## TlTa<sub>6</sub>Se<sub>8</sub> (P-6)
r²SCAN results
density: 10.34 g/cc
decomposition energy (negative if stable): 31 meV atom⁻¹
cohesive energy: 5.46 eV per atom
density of states at the Fermi energy: 0.26 per eV per atom

## Co<sub>3</sub>Pt (Pmma)
r²SCAN results
bulk modulus: 211 GPa

## Ca<sub>4</sub>HfN<sub>4</sub> (P-1)
r²SCAN results
formation energy: -1.35 eV per atom

## (011) Nb<sub>3</sub>Te<sub>2</sub>Br<sub>4</sub> surface (P-1)
r²SCAN+D4 results
surface energy: 0.19 J/m2

## Ba<sub>2</sub>CdHfO<sub>5</sub> (Ima2)
HSE results
calculated energy band gap: 3.32 eV

## Bi<sub>4</sub>Nb<sub>10</sub>TcTeO<sub>36</sub> (P-1)
r²SCAN results
bulk modulus: 103 GPa

## hexagonal yttrium orthoaluminate (P6<sub>3</sub>/mmc)
an estimate of Ce³⁺'s light (r²SCAN+U ΔSCF and a learned potential's force constants, scaled to measurement) results
estimated Ce³⁺ 5d→4f emission energy: 2.82 eV

## LiB<sub>2</sub> (P6/mmm)
r²SCAN results
formation energy: -0.02 eV per atom